Simulation summary

With r2SCAN, we obtain for Li<sub>2</sub>GeI<sub>4</sub> (space group C2/m) a formation enthalpy of -1.02 eV/atom. Calculations on ordered Mg<sub>0.25</sub>Cd<sub>0.25</sub>Zn<sub>0.5</sub>Te<sub>0.75</sub>Se<sub>0.25</sub> (space group Cm) with PBEsol yield a formation enthalpy of -0.55 eV/atom. Calculations on GeSnS2 (space group C2/m) with SOGGA11 yield a formation enthalpy of -0.22 eV/atom. With BLYP, we obtain for ordered Hf<sub>0.5</sub>Ti<sub>0.5</sub>O<sub>2</sub> (space group P-42<sub>1</sub>m) a formation enthalpy of -3.54 eV/atom. In the lab, HfTiO4 (orthorhombic alpha-PbO2 type, disordered, Pbcn) shows a formation enthalpy of -2034 kJ/mol (powder, 298 K, oxide-melt solution calorimetry with tabulated oxide enthalpies).